DFT results

crystal & symmetry & system & measured & method & remark & result \\
\hline
Y6MgAl5 & Cmmm & - & - & r2SCAN & - & plasma frequency ω$_p$ 3.0 eV; RMS Fermi speed 0.47 ×10⁶ m/s; logarithmic average phonon frequency ω$_{log}$ 16 meV; root-mean-square phonon energy ħω_2 weighted by electron–phonon coupling 20 meV; λ⟨(ħω)²⟩ 76 meV²; λ-weighted median phonon energy 15 meV \\
MgNiGe & Pnma, #62 & - & volume 15.25 Å³/atom (293 K, diffraction) & r2SCAN & - & relative volume increase due to zero-point motion 0.63 % of volume; V(300 K) 15.17 Å^3/atom; density ρ at T = 300 K 5.68 g/cm3; static-lattice bulk modulus 106 GPa; bulk modulus B at 0 K 103 GPa; bulk modulus B at 300 K 100 GPa \\
AlSiTe$_3$ & P$\bar{3}$1m, #162 & - & - & r²SCAN + spin-orbit coupling & The undoped crystal's own electrons and holes change the coefficient by 10 μV/K or more up to 10¹⁸ per cm³ at 900 K, and the second set's often at heavier doping and lower temperature too. Those values hang on the gap, and on giving electrons and holes the same relaxation time. r2SCAN usually makes a gap too narrow. HSE06 gives these bands a gap of 1.47 eV & undoped electrical conductivity over relaxation time along the a axis at 600 K 6.3e-05 ×10¹⁸ per Ω m s; undoped electrical conductivity over relaxation time along the a axis at 900 K 0.0073 ×10¹⁸ per Ω m s; undoped conductivity σ along lattice vector c divided by scattering time τ at 600 K 3e-05 ×10¹⁸ per Ω m s; undoped conductivity σ along lattice vector c divided by scattering time τ at 900 K 0.0039 ×10¹⁸ per Ω m s \\
Cs$_2$AgCl$_3$ & Pnma, #62 & - & - & r²SCAN+rVV10 & - & single-axis rms displacement u$_{rms}$ (Cs, 298 K) 0.165 Å; single-axis rms displacement u$_{rms}$ (Ag, 298 K) 0.186 Å; single-axis rms displacement u$_{rms}$ (Cl, 298 K) 0.170 Å \\
Mg$_2$Ge$_3$O$_8$ & C2/m, #12 & - & - & r2SCAN & - & α$_V$/3 at 100 K 1.5 ×10⁻⁶ K⁻¹; α$_V$/3 at 200 K 4.5 ×10⁻⁶ K⁻¹; α$_V$/3 at 300 K 6.4 ×10⁻⁶ K⁻¹; α$_V$/3 at 400 K 7.4 ×10⁻⁶ K⁻¹; α$_V$/3 at 500 K 7.9 ×10⁻⁶ K⁻¹; α$_V$/3 at 700 K 8.4 ×10⁻⁶ K⁻¹ \\
SrHg$_2$O$_2$Cl$_2$ & P2$_1$/c, #14 & - & - & r2SCAN & - & first moment of the normalized strontium partial phonon density of states 116 1/cm; first moment of the normalized mercury partial phonon density of states 89 1/cm; first moment of the normalized oxygen partial phonon density of states 400 1/cm; first moment of the normalized chlorine partial phonon density of states 140 1/cm \\
Sr$_2$NiTeO$_6$ & P2$_1$/c, #14 & - & Sr2NiTeO6 (C2/m): highest zone-centre phonon 762 cm⁻¹ (powder, Raman) & r²SCAN+U & without LO-TO splitting & maximum zone-center phonon frequency (no LO-TO splitting) 739 1/cm \\
SrSO4 & P21/c & - & - & r2SCAN & - & specific heat c$_v$ at 298 K 0.544 J g⁻¹ K⁻¹ \\
CdBeSe2 & I-42d & - & - & r2SCAN & - & highest polar LO phonon frequency 503 1/cm \\
YWN3 & P21/m & electrons & - & r²SCAN + spin-orbit coupling & - & Seebeck coefficient S at T = 300 K and doping concentration 1e+18 cm⁻³ -446 μV/K; Seebeck coefficient S at T = 300 K and doping concentration 1e+19 cm⁻³ -253 μV/K; Seebeck coefficient S at T = 300 K and doping concentration 1e+20 cm⁻³ -93 μV/K; Seebeck coefficient S at T = 300 K and doping concentration 1e+21 cm⁻³ -21 μV/K \\
alpha′-Ga$_2$S$_3$ & Cc, #9 & - & - & r2SCAN & signs depend on the cell's orientation & EO coefficient r33 4.13 pm/V; EO coefficient r13 -2.74 pm/V; EO coefficient r51 -1.52 pm/V; EO coefficient r23 -1.18 pm/V; EO coefficient r42 -1.12 pm/V; EO coefficient r31 -0.80 pm/V \\
C$_8$H$_4$N$_4$O$_2$Pb & C222$_1$, #20 & conduction electrons & - & HSE06 + spin-orbit coupling & The electrons are so heavy that they may hop rather than move in bands, which the calculation assumes & peak relaxation-time-normalized power factor at 300 K 3.7 ×10¹⁰ W/(m K² s); peak relaxation-time-normalized power factor at 600 K 3.3 ×10¹⁰ W/(m K² s); peak relaxation-time-normalized power factor at 900 K 3.3 ×10¹⁰ W/(m K² s) \\